Simulation summary

MGGAC run on ScCr₂AlO₆ (space group R3) finished: net magnetic moment = 0.60 μB per atom
OFR2 run on FeAu8 (space group I4/mmm) finished: net magnetic moment = 0.35 μB per atom
DFT (PBEsol) run on Fe₂Ga₃ (space group P3̄m1) finished: net magnetic moment = 0.73 μB per atom
revTPSS run on Ba₂SrRuO₆ (space group Fm3̄m) finished: net magnetic moment = 0.20 μB per atom
MS0 run on CrCu₃ (space group Pmmn) finished: net magnetic moment = 0.00 μB per atom
SCAN+rVV10 run on AgCo₄MnSe₈ (space group F4̄3m) finished: net magnetic moment = 0.29 μB per atom
HSE06 hybrid DFT run on Hf₃VO₈ (space group P4̄m2) finished: net magnetic moment = 0.08 μB per atom
r2SCAN meta-GGA run on Zn₂Fe₃Ge (space group R3̄m), ferromagnetic alignment finished: net magnetic moment = 1.13 μB per atom
LDA+U run on Ba2MnMoO6 (space group Fm-3m) (remark: doubtful: the result may owe much to the strain of another method's geometry) finished: net magnetic moment = 0.47 μB per atom
HLE16 run on MgCoO₂ (space group Pmmm) finished: net magnetic moment = 0.00 μB per atom
DFT (PBEsol) run on CrCo₂Ge (space group P4/mmm), +0.8% (110) biaxial strain finished: net magnetic moment = 1.00 μB per atom
DFT (PBEsol) run on Pb₂TiRuO₆ (space group P4/mmm) finished: net magnetic moment = 0.02 μB per atom
HSE06 hybrid DFT run on Cr4C3O (space group Cmmm) finished: net magnetic moment = 1.23 μB per atom
SCAN+rVV10 run on K₄NiO₄ (space group C2/m) finished: net magnetic moment = 0.22 μB per atom
PBEsol+U run on ilmenite-type NiTiO₃, ordering with R3̄ symmetry, 25% of pairs unlike finished: net magnetic moment = 0.40 μB per atom [measured: NiTiO3 (R-3): saturation moment per atom 0.446 μB (in a saturating field, 1.5 K, pulsed-field magnetisation)]
DFT (PBEsol) run on Fe₁₀Ga₅Sn (space group Immm) finished: net magnetic moment = 1.23 μB per atom
DFT (PBEsol) run on Zr2VN3 (space group Immm), +0.5% uniaxial strain along [100] finished: net magnetic moment = 0.19 μB per atom
r2SCAN meta-GGA run on tetragonal Sr₃Ru₂O₇ finished: net magnetic moment = 0.34 μB per atom
DFT (PBEsol) run on VTi₃S₄Te₄ (space group P3m1), at the lattice parameters of VSn₃S₄Te₄ finished: net magnetic moment = 0.10 μB per atom
DFT (PBEsol) run on LuFe2CoC (space group P4/mmm) (remark: doubtful: two programs disagree under PBEsol) finished: net magnetic moment = 0.37 μB per atom
TPSS run on Rb₃ReH₆ (space group Fm3̄m) finished: net magnetic moment = 0.20 μB per atom
r2SCAN meta-GGA run on Ba₂NiWO₆ (space group Fm3̄m) finished: net magnetic moment = 0.20 μB per atom
r2SCAN meta-GGA run on Fe₃CoPt₂ (space group P2/m), -2.4% (010) biaxial strain finished: net magnetic moment = 1.92 μB per atom
DFT-LDA run on Na₂FeSnS₄ (space group Fmm2) finished: net magnetic moment = 0.00 μB per atom